crystal  space group  case  measured  functional  remark  result
Al  Fm-3m  +0.5% biaxial strain in the (110) plane  unstrained Al (Fm-3m): volume = 16.60 Å³/atom (diffraction)  r2SCAN  doubtful: the k-mesh, or the interpolation on it, may be too coarse  volume 16 Å³ per atom
sphalerite (zinc sulphide)  -  +3% isotropic strain within the (001) plane  -  PBEsol  doubtful  strain normal to the (001) plane -3.777 %
cubic Li2CuSn  F-43m  -  -  PET-OMAD-S (machine-learned potential)  without LO-TO splitting  top optical phonon 381 cm⁻¹
cubic Li8SeS3  Pm-3m  -  -  PBE0@PBE  -  calculated band gap 4.7 eV
trigonal HfZrCN  P3m1  in the HfNbCN lattice  -  PBE  -  density of states within about 0.2 eV of the Fermi level 0.291 states/eV per atom; mean Fermi velocity 5.442 10⁵ m/s
B8P7N  P3m1  -  -  GFN1-xTB (tight binding)  -  volume 11 Å³ per atom
hexagonal KCuP  P63/mmc  -  -  PBEsol+D3  -  energy of formation -0.2 eV per atom
AlB2-type NbB2  P6/mmm  +2% uniaxial strain along [11-20]  -  r2SCAN  -  density of states within about 0.2 eV of the Fermi level 0.327 states/eV per atom; mean Fermi velocity 8.362 10⁵ m/s; Drude plasma energy (mean over directions) 8.399 eV; resistivity times mean free path, ρλ (mean over directions) 6.352 10⁻¹⁶ Ω m²; energy relative to the unstrained cell 5.892 meV/atom; uniaxial stress, positive in tension 10.07 GPa
trigonal ScAlN2  P3m1  -1.2% isotropic strain within the (0001) plane  -  PBEsol  -  volume 12 Å³ per atom
PtCoO2 delafossite  -  +4.5% isotropic strain within the (0001) plane  -  r2SCAN  doubtful  density of states within about 0.2 eV of the Fermi level 0.094 states/eV per atom
AuCu3-type ScIn3  Pm-3m  -  -  PBEsol  -  density of states within about 0.4 eV of the Fermi level 0.461 states/eV per atom; shear modulus (Hill average) 28.15 GPa; Young's modulus (Hill average) 73.93 GPa; elastic constant C11 105.6 GPa; elastic constant C12 46.11 GPa; elastic constant C44 27.14 GPa
Ni3InN  Pm-3m  -  -  PBEsol  -  electron-phonon coupling constant λ 0.323; electrons' mean free path at 300 K 8.658 nm
hexagonal ZrHfC2  P-6m2  -  -  r2SCAN  -  density of states within about 0.2 eV of the Fermi level 0.153 states/eV per atom; mean Fermi velocity 6.272 10⁵ m/s; Drude plasma energy (mean over directions) 4.047 eV; Drude plasma energy (in the basal plane) 3.499 eV; Drude plasma energy (along c) 4.965 eV; resistivity times mean free path, ρλ (mean over directions) 23.02 10⁻¹⁶ Ω m²
LaAg  Pm-3m  -  -  PBEsol  -  density of states within about 0.2 eV of the Fermi level 1.065 states/eV per atom; mean Fermi velocity 4.676 10⁵ m/s; Drude plasma energy (mean over directions) 5.204 eV; resistivity times mean free path, ρλ (mean over directions) 10.17 10⁻¹⁶ Ω m²
ZnSe  P63/mmc  -  -  optB88-vdW  doubtful  density of states within about 0.2 eV of the Fermi level 0.064 states/eV per atom
cubic cadmium telluride  -  -1.2% isotropic strain within the (001) plane  unstrained CdTe (F-43m): band gap = 1.56 eV (bulk)  r2SCAN  -  calculated smallest direct gap 1.166 eV
trigonal TaInN2  P3m1  -  -  MACE-MPA-0 (machine-learned potential)  doubtful: it relaxed to a cell whose proportions differ from the given one's by over 8%  elastic constant C11 104.0 GPa; elastic constant C12 55.93 GPa; elastic constant C13 -3.17 GPa; elastic constant C33 68.67 GPa; elastic constant C44 0.24 GPa
NbZrN2  P4/nmm  -  -  r2SCAN  -  volume 11 Å³ per atom
AuCu3-type YIn3  -  +0.5% isotropic strain within the (001) plane  -  r2SCAN  -  resistivity times mean free path, ρλ (in the basal plane) 11.55 10⁻¹⁶ Ω m²; resistivity times mean free path, ρλ (along c) 10.34 10⁻¹⁶ Ω m²; energy relative to the unstrained cell 0.493 meV/atom; mean in-plane stress, positive in tension 0.630 GPa
tetragonal Sr2ZnN2  I4/mmm  -  -  RPBE  doubtful  hole mass (harmonic mean over directions) 0.810 m_e
half-Heusler ZrPdSn  -  -  -  GLLB-SC  -  hole mass (harmonic mean over directions) 0.552 m_e
rock-salt BaSe  Fm-3m  -1.5% uniaxial strain along [110]  unstrained BaSe (NaCl type, Fm-3m): smallest direct gap = 3.66 eV (single crystal, 2 K, direct gap at X point)  GW (G₀W₀@PBE)  -  calculated smallest direct gap 3.257 eV
wurtzite cadmium selenide  P63mc  -  C33 = 83.55 GPa (hexagonal, single crystal, 298 K), C44 = 13.15 GPa (wurtzite, single crystal, 298 K, adiabatic), Poisson's ratio = 0.37, longitudinal speed of sound = 3.57 km/s (single crystal, low temperature, resonant Brillouin scattering), transverse speed of sound = 1.622 km/s (polycrystal, 295 K, ultrasonic pulse-echo), Debye temperature = 181 K  PBEsol  -  elastic constant C33 82.18 GPa; elastic constant C44 12.70 GPa; Poisson's ratio (Hill average) 0.370; longitudinal speed of sound in a polycrystal 3.574 km/s; transverse speed of sound in a polycrystal 1.623 km/s; elastic Debye temperature 178.8 K
tetragonal ZrVB2  P4/mmm  -  -  LDA  -  density of states within about 0.2 eV of the Fermi level 0.374 states/eV per atom; mean Fermi velocity 6.211 10⁵ m/s
δ-Al3Ni2  P-3m1  -  formation enthalpy = -282.4 kJ/mol (hexagonal, 298 K)  PBEsol  -  energy of formation -0.6 eV per atom
tetragonal SnSi3  P-4m2  +1.5% isotropic strain within the (001) plane  -  PBEsol  -  transverse speed of sound in a polycrystal 3.590 km/s; elastic Debye temperature 412.8 K
CrB-type vanadium monoboride  -  -  density = 5.6 g/cm³, a = 3.062, b = 8.05, c = 2.973 Å (295 K, diffraction, on the paper's own axes)  PBEsol  -  density 5.792 g/cm³; mean distance to the nearest neighbour 1.998 Å; lattice constant a 3.015 Å; lattice constant b 7.971 Å; lattice constant c 2.947 Å; mean distance from the V site to its 7 nearest neighbours 2.239 Å
rhombohedral Hg2SeTe  R3m  -  -  PET-OMAD-S (machine-learned potential)  -  elastic constant C44 10.23 GPa; Poisson's ratio (Hill average) 0.373; longitudinal speed of sound in a polycrystal 2.764 km/s; transverse speed of sound in a polycrystal 1.244 km/s; elastic Debye temperature 131.9 K
rhombohedral NaNCO  R3m  -  volume = 13.93 Å³/atom (diffraction)  PBEsol  -  volume 14 Å³ per atom
cubic TaAl  Pm-3m  -  -  PBEsol  doubtful  mean Fermi velocity 4.651 10⁵ m/s
trigonal MoNbSi  P3m1  -  -  r2SCAN  -  density of states within about 0.2 eV of the Fermi level 0.597 states/eV per atom; mean Fermi velocity 5.980 10⁵ m/s; shear modulus (Hill average) 48.69 GPa; Young's modulus (Hill average) 133.7 GPa; elastic constant C11 232.1 GPa; elastic constant C12 109.6 GPa
rutile SnO2  P42/mnm  -  volume = 11.97 Å³/atom (diffraction)  PET-MAD-S 1.6 (machine-learned potential)  -  volume 12 Å³ per atom